When monoclinic AuLi5O4 (space group C2/m, monoclinic) is calculated with PBE0, the formation energy is -1.56 eV/atom.
When rhombohedral IrOsY (space group R-3m, rhombohedral) is calculated with DFT (r2SCAN), the volume is 17.9 Å³/atom.
We ran DFT (r2SCAN) on orthorhombic GdO6TaTi (space group Pnc2, orthorhombic) and found that its density is 7.42 g/cm³, its energy above competing phases is 9 meV/atom and its cohesive energy is 7.20 eV/atom.
When monoclinic BiLuO4 (space group P2/c, monoclinic) is calculated with hybrid DFT (HSE06), the theoretical least direct gap is 2.06 eV.
We ran HSE06+D3 on monoclinic Se2Si (space group P2_1/c, monoclinic) and found that its volume is 25.5 Å³/atom. As measured, Se2Si (Ibam) has a volume of 28.25 Å³/atom (diffraction).
We ran DFT (r2SCAN) on Hf3Pt (space group Pm-3n) and found that its formation energy is -0.56 eV/atom.
When triclinic GdLu7Mo12O48 (space group P1, triclinic) is calculated with DFT (r2SCAN), the formation energy is -2.70 eV/atom.
When HgC12F23 (space group P-1) is calculated with rev-vdW-DF2, the density is 2.45 g/cm³ and the energy above competing phases is 396 meV/atom.